1. In2GaBP4 [Pmm2]: SCAN+rVV10 calculated direct band gap 0.957 eV
2. Cs2Ba2BiSb [P-4m2]: r2SCAN+D3(BJ)-ATM calculated direct band gap 1.048 eV
3. CsKNa2S2 [P4mm]: mBJ calculated direct band gap 4.680 eV
4. GaAl3N4 [R-3m], -1% (0001) biaxial strain: MN15 calculated direct band gap 7.724 eV [expt.: Al0.75Ga0.25N (alloy, wurtzite, P63mc): band gap = 5.25 eV (film, 300 K, deep-UV photoluminescence)]
5. ZnHfN2 [P3m1]: evGW0@r2SCAN calculated direct band gap 3.655 eV
6. CdGaAsSe [R3m]: LDA (remark: doubtful: the gap is so narrow that the bands may be crossed or inverted) calculated direct band gap 0.092 eV
7. InAlN2 [R-3m], +1.2% biaxial strain in the (0001) plane: DSH calculated direct band gap 3.348 eV [expt.: Al0.5In0.5N (alloy, wurtzite, P63mc): optical gap = 2.56 eV (film, sputtered on sapphire, degenerate n-type 10^20-10^21 cm-3, Burstein-Moss shifted)]
8. In5As4Sb [I-4m2], +0.8% [001] uniaxial strain: HSE06 calculated direct band gap 0.178 eV
9. CdHgZn2Te4 [Cm], -1% uniaxial strain along [100]: DD-RSH-CAM calculated direct band gap 1.425 eV
10. K2AsBr5 [C2]: HSEsol calculated direct band gap 2.863 eV
11. B3N2P [I-4m2], +4.5% [100] uniaxial strain: PBEsol calculated direct band gap 1.157 eV
12. Ga2AlB2P5 [R3m]: rVV10 calculated direct band gap 0.721 eV
13. CsSrH2F [P4/mmm]: DD-PBE0 calculated direct band gap 5.312 eV
14. Ga3Al2Sb5 [Imm2]: DD-RSH-CAM calculated direct band gap 1.249 eV [expt.: Al0.4Ga0.6Sb (alloy, F-43m): band gap = 1.16 eV (300 K, cast ingot, p-type 8.6e17 to 2.8e18 cm-3, optical)]
15. CuPt-type InAlP2: DSH calculated direct band gap 2.443 eV [expt.: Al0.5In0.5P (alloy, F-43m): smallest direct gap = 2.69 eV (film, 5 K)]
16. Sr2HfS4 [Pbam], +1% [010] uniaxial strain: r2SCAN calculated direct band gap 1.901 eV
17. ullmannite-type IrSbS: GW (G0W0@r2SCAN) calculated direct band gap 2.099 eV
18. Ir4As4Se3S [R3]: r2SCAN calculated direct band gap 2.134 eV
19. Cs2TiF4Cl2 [C2/m], 3 GPa: LDA calculated direct band gap 3.079 eV
20. gallium orthovanadate (GaVO4) [I-4], 6 GPa: vdW-DF-C09 calculated direct band gap 3.274 eV
21. tristrontium diarsenide (Sr3As2) [P-3m1]: LDA calculated direct band gap 0.681 eV
22. NaZnCl3 [R-3]: WC calculated direct band gap 4.011 eV
23. beryllium telluride (BeTe) [F-43m], -1.5% [110] uniaxial strain: TASK calculated direct band gap 4.556 eV [expt.: unstrained BeTe (F-43m): smallest direct gap = 4.1 eV (298 K)]
24. Ba2SeH2 [P-3m1]: r2SCAN calculated direct band gap 2.693 eV